| Formula | Space group | System | Method | Remark | Result | experimental value |
|---|---|---|---|---|---|---|
| calcium tungsten oxide CaWO$_4$ | P2/c, no. 13 | - | PET-OMAD-S (machine-learned potential) | - | average κ$_L$ at 300 K 3.688 W/(m·K); isotopically pure lattice thermal conductivity κ$_{pure}$ at 300 K, averaged over x, y and z 3.698 W/(m·K) | CaWO4 (I41/a): thermal conductivity = 4.6 W/(m K) (single crystal) |
| zinc telluride ZnTe | F-43m, no. 216 | under 6 GPa | PET-OMat-S (machine-learned potential) | - | average κ$_L$ at 300 K 13.49 W/(m·K); isotopically pure lattice thermal conductivity κ$_{pure}$ at 300 K, averaged over x, y and z 14.12 W/(m·K) | ZnTe (F-43m) at ambient pressure: thermal conductivity = 13.21 W/(m K) (295 K, photopyroelectric diffusivity and effusivity) |
| scandium gold oxide ScAuO$_2$ | P6$_3$/mmc, no. 194 | (0001)-plane biaxial strain: +1% | PET-OMat-S (machine-learned potential) | - | average κ$_L$ at 300 K 14.01 W/(m·K); κ$_L$ (⊥ c, 300 K) 10.87 W/(m·K); lattice contribution to the c-axis thermal conductivity at 300 K 20.28 W/(m·K); isotopically pure lattice thermal conductivity κ$_{pure}$ at 300 K, averaged over x, y and z 14.01 W/(m·K) | - |
| Ge3 Si1 | P-4m2, no. 115 | under 4 GPa | DFT-PBEsol | doubtful | average κ$_L$ at 300 K 42.34 W/(m·K); κ$_L$ (⊥ c, 300 K) 45.09 W/(m·K); lattice contribution to the c-axis thermal conductivity at 300 K 36.83 W/(m·K); isotopically pure lattice thermal conductivity κ$_{pure}$ at 300 K, averaged over x, y and z 47.66 W/(m·K) | - |
| cadmium mercury zinc telluride CdHg$_3$Zn$_4$Te$_8$ | P3m1, no. 156 | - | DFT-PBEsol | doubtful | average κ$_L$ at 300 K 1.610 W/(m·K); κ$_L$ (⊥ c, 300 K) 1.868 W/(m·K); lattice contribution to the c-axis thermal conductivity at 300 K 1.095 W/(m·K); isotopically pure lattice thermal conductivity κ$_{pure}$ at 300 K, averaged over x, y and z 1.629 W/(m·K) | - |
| beryllium zinc telluride BeZnTe$_2$ | R3m, no. 160 | (0001)-plane biaxial strain: +1.5% | PET-OMAD-S (machine-learned potential) | - | average κ$_L$ at 300 K 20.36 W/(m·K); κ$_L$ (⊥ c, 300 K) 21.37 W/(m·K); lattice contribution to the c-axis thermal conductivity at 300 K 18.32 W/(m·K); isotopically pure lattice thermal conductivity κ$_{pure}$ at 300 K, averaged over x, y and z 21.77 W/(m·K) | - |
| copper aluminum telluride CuAlTe$_2$ | I-42d, no. 122 | - | PET-OMat-S (machine-learned potential) | - | average κ$_L$ at 300 K 6.773 W/(m·K); κ$_L$ (⊥ c, 300 K) 6.809 W/(m·K); lattice contribution to the c-axis thermal conductivity at 300 K 6.702 W/(m·K); isotopically pure lattice thermal conductivity κ$_{pure}$ at 300 K, averaged over x, y and z 6.887 W/(m·K) | thermal conductivity = 0.032 W/(cm K) (chalcopyrite), thermal conductivity = 5.6 W/(m K) (300 K, less the electrons' part) |
| strontium copper oxide SrCu$_2$O$_2$ | I4$_1$/amd, no. 141 | - | PET-OMAD-S (machine-learned potential) | - | average κ$_L$ at 300 K 1.691 W/(m·K); κ$_L$ (⊥ c, 300 K) 1.602 W/(m·K); lattice contribution to the c-axis thermal conductivity at 300 K 1.868 W/(m·K); isotopically pure lattice thermal conductivity κ$_{pure}$ at 300 K, averaged over x, y and z 1.694 W/(m·K) | - |
| magnesium cadmium oxide Mg$_2$CdO$_3$ | Pmmm, no. 47 | - | PET-OMAD-S (machine-learned potential) | - | average κ$_L$ at 300 K 4.470 W/(m·K); isotopically pure lattice thermal conductivity κ$_{pure}$ at 300 K, averaged over x, y and z 4.514 W/(m·K) | - |
| C4 Si3 Ti1 | P3m1, no. 156 | +1.6% uniaxial strain parallel to [0001] | PET-OMAD-S (machine-learned potential) | - | average κ$_L$ at 300 K 132.6 W/(m·K); κ$_L$ (⊥ c, 300 K) 169.9 W/(m·K); lattice contribution to the c-axis thermal conductivity at 300 K 57.97 W/(m·K); isotopically pure lattice thermal conductivity κ$_{pure}$ at 300 K, averaged over x, y and z 148.6 W/(m·K) | - |
| intermetallic InGaBi$_2$ | P-4m2, no. 115 | - | PET-OMAD-S (machine-learned potential) | metallic, and in good metals electrons carry most of the heat; the lattice part leaves out scattering by electrons, so may be too high | average κ$_L$ at 300 K 4.122 W/(m·K); κ$_L$ (⊥ c, 300 K) 3.974 W/(m·K); lattice contribution to the c-axis thermal conductivity at 300 K 4.419 W/(m·K); isotopically pure lattice thermal conductivity κ$_{pure}$ at 300 K, averaged over x, y and z 4.127 W/(m·K) | - |
| gallium aluminum arsenide GaAl$_2$As$_3$ | P6$_3$mc, no. 186 | - | PET-OMat-S (machine-learned potential) | - | average κ$_L$ at 300 K 32.31 W/(m·K); κ$_L$ (⊥ c, 300 K) 35.63 W/(m·K); lattice contribution to the c-axis thermal conductivity at 300 K 25.67 W/(m·K); isotopically pure lattice thermal conductivity κ$_{pure}$ at 300 K, averaged over x, y and z 32.65 W/(m·K) | - |